Computed values

Calculations on B substituting for C (site 2 of 2) in Nb4C3 (R-3m) (1 in 12) with DFT-PBEsol yield a lattice constant a of 3.124 Å, a lattice constant c of 30.51 Å, a mean distance from the doped site to its 6 nearest neighbours of 2.256 Å and a change in volume per atom of 0.524 %. Calculations on P substituting for As in MoAs (I41md) (under +0.5% of biaxial strain in the (001) plane, 25% P) with DFT-PBEsol yield a density of states within about 0.4 eV of the Fermi level of 0.645 states/eV per atom. With DFT (LDA), we obtain for the (100) facet of marcasite-type CuSe₂ (5.0 Å film) a density of states within about 0.2 eV of the Fermi level of 0.573 states/eV per atom. With DFT-PBE, we obtain for a sheet of TaMoS4 (Pm) (1 layer) (remark: doubtful: it includes the strain energy of another functional's geometry) an energy of formation of -0.97 eV per atom. With SCAN, we obtain for Sn5Si4C3 (Cm) (remark: doubtful) a density of states within about 0.4 eV of the Fermi level of 0.255 states/eV per atom. Calculations on the (100) facet of double perovskite Sr₂MgWO₆ (I4/m) (11.1 Å film) with DFT-PBE (remark: doubtful: it includes the strain energy of another functional's geometry) yield a surface energy of 1.30 J/m². Calculations on a 2D slab of 2H-WSSe (2 layers) with r2SCAN+D3(BJ) yield a hole mass (harmonic mean over directions) of 1.151 m_e. With SevenNet-0 (machine-learned potential), we obtain for InAg3O2 (Pmma) (remark: doubtful: it relaxed to a cell whose proportions differ from the given one's by over 8%) a volume of 19.2 Å³ per atom. Calculations on diamond-cubic Ge (Fd-3m) with hybrid DFT (HSE06) yield a calculated band gap of 0.31 eV. Calculations on a neutral Ge vacancy (site 1 of 2) in SnGe3O8 (Cmmm) (24-atom cell) with DFT-PBEsol yield a mean outward shift of the defect site's first shell of neighbours of 0.095 Å and a largest shift of a host atom of 0.175 Å. Calculations on L10 PdPt (P4/mmm) with DFT-PBEsol yield a density of states within about 0.2 eV of the Fermi level of 1.806 states/eV per atom and a mean Fermi velocity of 3.417 10⁵ m/s. Calculations on neutral Va_N in AgNO₂ (Imm2) (32-atom cell, from the pure elements) with r2SCAN+D3(BJ) yield a defect formation energy of 1.25 eV. With DFT-PBE, we obtain for a (010) thin film of HfTiSi₂ (about 10 Å thick (on the ordered crystal's own axes), with Ta for the outermost Hf) a mean distance to the nearest neighbour of 2.505 Å, a height between the outermost atoms of 9.303 Å and a distance from a replaced site to the nearest atom of the rest of the film of 2.472 Å. Calculations on neutral Va_Si (site 1 of 2) in HfGeSi₂O₈ (C2) (24-atom cell) with DFT-PBE yield a net spin moment of the cell of 4 μB and a largest spin moment on one atom of 0.420 μB. With SevenNet-l3i5 (machine-learned potential), we obtain for the (101) facet of BaCr₂As₂ (I4/mmm) (7.6 Å film) (remark: not the ground state) a surface energy of 0.73 J/m². Calculations on the (010) surface of monoclinic NaOH (P21/m) (5.1 Å film) with DFT-PBEsol yield a calculated band gap of 2.54 eV. With DFT-PBEsol, we obtain for the (001) facet of CoNiSi₂ (P2₁) (8.8 Å film) a work function of 4.76 eV. Measurements on SrTe (Fm-3m) find an electron affinity of 2.4 eV (temperature dependence of conductivity and thermionic emission). Calculations on the (110) facet of rock-salt SrTe (18.7 Å film) with r2SCAN+D4 yield an electron affinity of 2.54 eV. With PET-OMAD-S (machine-learned potential), we obtain for C substituting for P (site 1 of 2) in Pb2Ti2P3F3 (P2/m) (1 in 9) a substitution energy of 2.20 eV. With rVV10, we obtain for a 2D slab of InGaS₂ (P6₃mc) (4 layers) a cleavage energy of 0.33 J/m². Calculations on LaAgZnAs2 (P3m1) with PET-MAD-S 1.6 (machine-learned potential) yield a volume of 22.7 Å³ per atom. With DFT-PBEsol, we obtain for neutral Va_C in Ti₄HgPbC₂ (P-6m2) (32-atom cell) a mean outward shift of the defect site's first shell of neighbours of 0.073 Å and a largest shift of a host atom of 0.091 Å. Calculations on Al substituting for Hg in Cs2HgS2 (P21/c) (1 in 6) with DFT-PBEsol yield a lattice constant a of 4.516 Å, a lattice constant b of 10.14 Å, a lattice constant c of 7.896 Å, a mean distance from the doped site to its 2 nearest neighbours of 2.157 Å and a change in volume per atom of 0.009 %. Calculations on CdMg₃Te₄ (Pm) with DFT-PBEsol yield a hole mass (harmonic mean over directions) of 0.418 m_e, a shear modulus (Hill average) of 11.64 GPa, a Young's modulus (Hill average) of 31.62 GPa, a highest zone-centre vibration of the computed cell of 263.9 cm⁻¹, a Poisson's ratio (Hill average) of 0.358 and a longitudinal speed of sound in a polycrystal of 3.503 km/s.